First-principles data

HSE06 predicts that AlNiSr2 [No. 160] (remark: without LO-TO splitting) has an ω_max(Γ) of 265 1/cm.
PET-OMAD-S (machine-learned potential) gives TiNb2Ta2N5 [P3m1] (remark: without LO-TO splitting) an ω_max(Γ) of 615 1/cm.
r²SCAN predicts that Pt2Au3 [R-3m] (+2% biaxial strain in the (0001) plane, other dimensions held) (remark: without LO-TO splitting) has an ω_max(Γ) of 148 1/cm.
r²SCAN gives Zn3MgS2Se2 [No. 160] (+1% uniaxial strain along [0001]) (remark: without LO-TO splitting) an ω_max(Γ) of 375 1/cm.
PET-MAD-S 1.6 (machine-learned potential) predicts that D022 TaPt3 [I4/mmm] (remark: without LO-TO splitting) has an ω_max(Γ) of 159 1/cm.
r²SCAN predicts that SnZn4SiO8 [No. 82] (remark: without LO-TO splitting) has an ω_max(Γ) of 868 1/cm.
PBEsol gives In7N3Sb4 [R3] (remark: without LO-TO splitting) an ω_max(Γ) of 478 1/cm.
r²SCAN predicts that ZnAu3 [No. 123] (remark: without LO-TO splitting) has an ω_max(Γ) of 168 1/cm.
SevenNet-0 (machine-learned potential) predicts that MgPb3Se2Te2 [No. 160] (+2% biaxial strain in the (10-10) plane) (remark: without LO-TO splitting) has an ω_max(Γ) of 203 1/cm.
CHGNet 0.3.0 (machine-learned potential) gives NiPt [R-3m] (+1.5% biaxial strain in the (10-10) plane) (remark: without LO-TO splitting) an ω_max(Γ) of 204 1/cm.
r²SCAN predicts that SnInCu10 [No. 12] (-1.6% biaxial strain in the (010) plane) (remark: without LO-TO splitting) has an ω_max(Γ) of 246 1/cm.
WC gives Si-III (remark: without LO-TO splitting) an ω_max(Γ) of 458 1/cm. In the lab, Si (Fd-3m) shows a highest zone-centre phonon of 520 cm⁻¹ (Raman scattering).
MACE-MPA-0 (machine-learned potential) predicts that Al9HfTa2 [No. 69] (remark: without LO-TO splitting) has an ω_max(Γ) of 378 1/cm.
PET-OMat-S (machine-learned potential) gives Ni2LiP2 [No. 139] (+4.5% biaxial strain in the (001) plane, other dimensions held) (remark: without LO-TO splitting) an ω_max(Γ) of 400 1/cm.
PBEsol predicts that AlGaInAs3 [No. 44] (remark: without LO-TO splitting) has an ω_max(Γ) of 357 1/cm.
HSE12s predicts that PbCs2Cl2At2 [No. 139] (remark: without LO-TO splitting) has an ω_max(Γ) of 99 1/cm.
PET-MAD-S 1.6 (machine-learned potential) gives Mo2Ti [No. 129] (remark: without LO-TO splitting) an ω_max(Γ) of 256 1/cm.
MACE-MPA-0+D3(BJ) (machine-learned potential) gives LuH2I [R-3m] (remark: without LO-TO splitting) an ω_max(Γ) of 1180 1/cm.
r²SCAN predicts that B3AlAsSb3 [No. 160] (on the lattice of B3AlPSb3) (remark: without LO-TO splitting) has an ω_max(Γ) of 615 1/cm.
PBEsol gives AlGa3AsSb2P [No. 6] (remark: without LO-TO splitting) an ω_max(Γ) of 403 1/cm.
PET-OMat-S (machine-learned potential) gives SnIn2ZnAs4 [No. 121] (remark: without LO-TO splitting) an ω_max(Γ) of 216 1/cm.
r²SCAN gives LuCs3BrCl5 [No. 1] (remark: without LO-TO splitting) an ω_max(Γ) of 266 1/cm.
MEAM (force field) gives V5Pd [Cmmm] (at 3 GPa) (remark: doubtful: it relaxed to a cell whose proportions differ from the given one's by over 8%; without LO-TO splitting) an ω_max(Γ) of 296 1/cm.
EAM (force field) predicts that Pd7Co [No. 225] (remark: without LO-TO splitting) has an ω_max(Γ) of 230 1/cm.
r²SCAN gives Zn5Fe [No. 155] (remark: not the ground state; without LO-TO splitting) an ω_max(Γ) of 235 1/cm.
r²SCAN predicts that ZnTiGa2 [P4/mmm] (on the lattice of MgTiGa2) (remark: without LO-TO splitting) has an ω_max(Γ) of 238 1/cm.
PBEsol predicts that Bi2Ni2LaMg [No. 164] (remark: without LO-TO splitting) has an ω_max(Γ) of 229 1/cm.
MACE-MPA-0 (machine-learned potential) predicts that BaSbO3 [No. 146] (remark: without LO-TO splitting) has an ω_max(Γ) of 644 1/cm. In experiments on BaSbO3 (breathing-distorted cubic perovskite, Fm-3m), the highest zone-centre phonon is 672 cm⁻¹ (powder, Raman scattering).
MACE-MPA-0+D3(BJ) (machine-learned potential) gives CsScS2 [P63/mmc] (-4.5% uniaxial strain along [1-100], other dimensions held) (remark: without LO-TO splitting) an ω_max(Γ) of 399 1/cm.
LDA gives AgTi2ZrN [No. 123] (remark: without LO-TO splitting) an ω_max(Γ) of 657 1/cm.
HSE06 predicts that MnHf2 [No. 139] (remark: without LO-TO splitting) has an ω_max(Γ) of 225 1/cm.
HSE06 predicts that Ba2SnO4 [Fddd] (remark: without LO-TO splitting) has an ω_max(Γ) of 675 1/cm.